| compound | symmetry | functional | formation energy [eV per atom] | measured |
|---|---|---|---|---|
| MnGeTe<sub>2</sub> | R-3m | r2SCAN | -0.24 | - |
| Ni<sub>2</sub>Al<sub>2</sub>Ge<sub>2</sub>O<sub>9</sub> | P-3c1 | r2SCAN+U | -2.19 | - |
| Heusler Co<sub>2</sub>FeSi | - | r2SCAN | -0.42 | formation enthalpy = -154 kJ/mol (powder, 298 K, high-temperature direct synthesis calorimetry) |
| oxygen difluoride | Aea2 | HSEsol | 0.04 | - |
| KInOS | I2<sub>1</sub>2<sub>1</sub>2<sub>1</sub> | r2SCAN | -1.38 | - |
| BeWN2 | P63mc | HSE06 | -0.82 | - |
| HfTa<sub>2</sub>C<sub>2</sub> | Immm | r2SCAN | -0.77 | - |
| Sr2PaP3 | Immm | r2SCAN+rVV10 | -1.40 | - |
| Hf<sub>2</sub>TiNbN<sub>4</sub> | I-4m2 | r2SCAN | -1.70 | - |
| SrPb<sub>3</sub>Cu<sub>8</sub>O<sub>8</sub> | P-1 | r2SCAN+U | -1.04 | - |
| NaLi<sub>2</sub>Al<sub>3</sub>(N<sub>3</sub>)<sub>3</sub>N<sub>3</sub> | Pmn2<sub>1</sub> | r2SCAN+rVV10 | -0.61 | - |
| TbVB<sub>4</sub> | Cmmm | r2SCAN | -0.77 | - |
| KBeAlAsP | Imm2 | r2SCAN+rVV10 | -0.63 | - |
| ZnTi<sub>2</sub>N<sub>3</sub> | C2/m | r2SCAN | -1.27 | - |
| ScSbS3 | P21/m | r2SCAN | -1.21 | - |
| Mg8CuAg7Sb8 | C2 | r2SCAN+rVV10 | -0.26 | - |